Q: What does DFT (PBEsol) give for ZrTi3O8 in Pm (-2% uniaxial strain along [100])?
A: The average volume per atom is 17.2 Å3/atom.

In the lab, GaAl2N3 (alloy, P63mc) shows a band gap of 4.87 eV (film, optical transmittance and reflectance).
Task: estimate the HSE06@PBE result for gallium aluminum nitride (GaAl2N3) in P3m1, #156.
Answer: calculated band-gap energy 4.08 eV

Task: estimate the MACE-MPA-0 (machine-learned potential) result for SrMnPb2 in I4/mmm (remark: not the ground state).
Answer: formation energy from the elements -0.02 eV atom⁻¹

Q: What does PBE+D3(BJ) give for Mo3SnS4Se4 in Pmm2, #25 ((010) in-plane biaxial strain of -2.25%)?
A: The lattice constant a is 3.171 angstrom, the cell parameter along the b axis is 12.57 angstrom, the c-axis length is 5.826 angstrom, the theoretical density is 6.081 g cm⁻³, the mean nearest-neighbor separation is 2.465 angstrom and the minimum first-shell coordination distance d_min of Se is 2.521 angstrom.

Q: What does LDA+U give for ferroselite (FeSe2) ((010) in-plane biaxial strain of +2%) (remark: without LO-TO splitting)?
A: The highest optical phonon frequency at Γ is 334 cm⁻¹.

Task: estimate the DFT (PBE) result for barium cobalt bismuth oxide (BaCo2Bi2O) in P4/mmm, #123.
Answer: near-Fermi-level density of states (DOS, window half-width ≈ 0.2 eV) 1.086 states/eV per atom, spin polarization near the Fermi level -29.91 % and maximum local spin moment 1.412 μB

Q: What does DFT (PBEsol) give for pyrochlore Bi2Sn2O7 in Fd-3m, #227 ((001) in-plane biaxial strain of +4.5%)?
A: The theoretical density is 8.062 g cm⁻³, the mean nearest-neighbor separation is 2.168 angstrom, the minimum first-shell coordination distance d_min of Sn is 2.092 angstrom, the distance from tin to the furthest atom in its first coordination sphere is 2.135 angstrom and the strain component in the direction normal to (001) is -3.566 %.

As measured, PbZrO3 (cubic perovskite, Pm-3m) at ambient pressure has a density of 7.9826 g/cm³ (520 K, X-ray density from lattice constant). As measured, PbZrO3 (cubic, Pm-3m) at ambient pressure has a = 4.15 Å (573 K).
Task: estimate the DFT (PBEsol) result for cubic PbZrO3 in Pm-3m, #221 (pressure: 4 GPa).
Answer: lattice constant a 4.112 angstrom, theoretical density 8.273 g cm⁻³, mean nearest-neighbor separation 2.226 angstrom, minimum first-shell coordination distance d_min of Zr 2.056 angstrom, distance from zirconium to the furthest atom in its first coordination sphere 2.056 angstrom and volume strain ε_V -2.215 %

When unstrained NaCl (Fm-3m) is measured, the electronic permittivity is 2.25 (table mostly at 300 K). When unstrained NaCl (halite, cubic, Fm-3m) is measured, the refractive index is 1.544 (at 589 nm).
Task: estimate the PBE+D3 result for sodium chloride (NaCl) (under uniaxial strain of -1.5% in the [111] direction).
Answer: lowest q = 0 optical phonon frequency ν_opt (minus sign if imaginary) 151.6 cm⁻¹, mean high-frequency relative permittivity 2.507, long-wavelength index of refraction (isotropic average) 1.583 and birefringence (n_e − n_o) -0.003

In the lab, GeS (Pnma) at ambient pressure shows a volume of 20.48 Å³/atom (diffraction).
Q: What does PET-OMAD-S (machine-learned potential) give for rocksalt GeS (pressure: 10 GPa)?
A: The average volume per atom is 17.0 Å3/atom.

As measured, Ba0.5Sr0.5TiO3 (alloy, Pm-3m) has an electronic permittivity of 5.43 (298 K, square of refractive index, film deposited at 25% OMR, refractive index squared) and a refractive index of 2.45 (film, at 470 nm, 298 K).
Task: estimate the DFT (PBE) result for barium strontium titanium oxide (BaSrTi2O6) in Amm2, #38.
Answer: lowest q = 0 optical phonon frequency ν_opt (minus sign if imaginary) -53.80 cm⁻¹, mean high-frequency relative permittivity 5.754 and long-wavelength index of refraction (isotropic average) 2.399

Q: What does DFT (PBEsol) give for an ultrathin sheet of vanadium telluride (VTe2) (remark: without LO-TO splitting)?
A: The highest optical phonon frequency at Γ is 302 cm⁻¹.

Q: What does RPBE give for Ge2HfSnO6 in I4mm, #107 (pressure: 6 GPa)?
A: The average volume per atom is 13.7 Å3/atom.

Q: What does DFT (PBE) give for SnSi2O6 in C2 (on the lattice of GeSi2O6)?
A: The electron band mass is 0.54 m₀.

Task: estimate the DFT (PBE) result for magnesium cadmium tin oxide (MgCdSn2O6) in R3, #146 (pressure: 3 GPa).
Answer: lattice constant a 5.427 angstrom, c-axis length 14.47 angstrom, theoretical density 6.345 g cm⁻³, mean nearest-neighbor separation 2.081 angstrom, minimum first-shell coordination distance d_min of O 2.058 angstrom and distance from oxygen to the furthest atom in its first coordination sphere 2.215 angstrom

Task: estimate the HSE06 hybrid DFT result for ordered CdS0.2Te0.8 in R3m, #160.
Answer: calculated direct band gap 1.055 eV

Task: estimate the GFN1-xTB (tight binding) result for AgCuHgI4 in P222.
Answer: lowest q = 0 optical phonon frequency ν_opt (minus sign if imaginary) 43.04 cm⁻¹

Task: estimate the r2SCAN meta-GGA result for Li2CuP in Fm-3m.
Answer: calculated band-gap energy 0.00 eV

Task: estimate the rSCAN result for Zr2CS MAX phase in P63/mmc.
Answer: near-Fermi-level density of states (DOS, window half-width ≈ 0.2 eV) 0.189 states/eV per atom

Experimentally, unstrained Sr2GaSbO6 (tetragonal, I4/m) has a density of 6.22 g/cm³.
Q: What does DFT (PBEsol) give for cubic double perovskite Sr2GaSbO6 ((110) in-plane biaxial strain of -1%)?
A: The theoretical density is 6.363 g cm⁻³, the mean nearest-neighbor separation is 2.115 angstrom, the minimum first-shell coordination distance d_min of O is 1.938 angstrom, the distance from oxygen to the furthest atom in its first coordination sphere is 1.971 angstrom and the strain component in the direction normal to (110) is 0.658 %.

Task: estimate the PET-OMat-S (machine-learned potential) result for InGaNAs in R3m.
Answer: elastic stiffness constant C44 29.33 GPa, ν_H 0.283, Vickers hardness predicted by an empirical model 6.105 GPa, longitudinal sound speed in the polycrystalline material 4.811 km/s, transverse elastic wave velocity in the polycrystal 2.646 km/s and Debye temperature from elastic constants 325.3 K

Q: What does DFT (PBEsol) give for indium aluminum gallium oxide (In2AlGaO6) in Cm, #8 ((100) in-plane biaxial strain of -1.5%)?
A: The energy relative to the unstrained structure is 4.513 meV atom⁻¹ and the avg. in-plane stress (+ = tension) is -3.711 GPa.

Q: What does DFT (PBE) give for gallium selenide (Ga6Se7) in P2_1/m, #11?
A: The electron band mass is 0.40 m₀.

Q: What does rVV10 give for vanadium molybdenum chloride (VMoCl6) in P-31m, #162?
A: The theoretical density is 3.164 g cm⁻³, the mean nearest-neighbor separation is 2.409 angstrom, the lattice constant a is 6.109 angstrom, the c-axis length is 5.839 angstrom and the mean Cl-site bond distance (CN = 2) is 2.422 angstrom.

Q: What does DFT (PBE) give for Rb6SbPTe8 in Amm2, #38?
A: The calculated direct band gap is 0.432 eV.

Q: What does DFT (PBEsol) give for Mn3Ga intermetallic in Pm-3m, #221?
A: The formation energy from the elements is 0.04 eV atom⁻¹.

Q: What does GFN1-xTB (tight binding) give for ordered Ga0.75Al0.25N in P3m1, #156 (+2% [0001] uniaxial strain, lateral dimensions fixed)?
A: The energy relative to the unstrained structure is 3.057 meV atom⁻¹ and the longitudinal stress in uniaxial tension (+) or compression (−) is 3.766 GPa.

Task: estimate the SCAN result for Li2TaO2 in P-3m1.
Answer: near-Fermi-level density of states (DOS, window half-width ≈ 0.2 eV) 0.166 states/eV per atom

In experiments on unstrained SiO2 (α-quartz (low quartz), P3121), the density is 2.65 g/cm³. In experiments on unstrained SiO2 (α-quartz, P3221), a = 4.914, c = 5.405 Å.
Q: What does DFT (PBE) give for α-quartz SiO2 ((0001) in-plane biaxial strain of -1%)?
A: The lattice constant a is 4.972 angstrom, the c-axis length is 5.531 angstrom, the theoretical density is 2.527 g cm⁻³, the mean nearest-neighbor separation is 1.635 angstrom, the minimum first-shell coordination distance d_min of O is 1.635 angstrom and the distance from oxygen to the furthest atom in its first coordination sphere is 1.639 angstrom.

Q: What does RPBE give for RuCo intermetallic in R-3m, #166 (remark: not the ground state)?
A: The total magnetic moment per atom is 0.53 Bohr magnetons per atom.

Task: estimate the r2SCAN+rVV10 result for 1T-PtSe2 in P-3m1 (on the lattice of PtS2).
Answer: near-Fermi-level density of states (DOS, window half-width ≈ 0.2 eV) 0.200 states/eV per atom, mean magnitude of the group velocity on the Fermi surface 4.056 10⁵ m/s, Voigt–Reuss–Hill shear modulus 41.58 GPa, E_Hill 108.0 GPa, elastic stiffness constant C11 241.1 GPa and elastic stiffness constant C12 103.3 GPa

Task: estimate the mBJ result for PbFCl-type YOCl ((001) in-plane biaxial strain of +1.5%).
Answer: electron band mass 1.00 m₀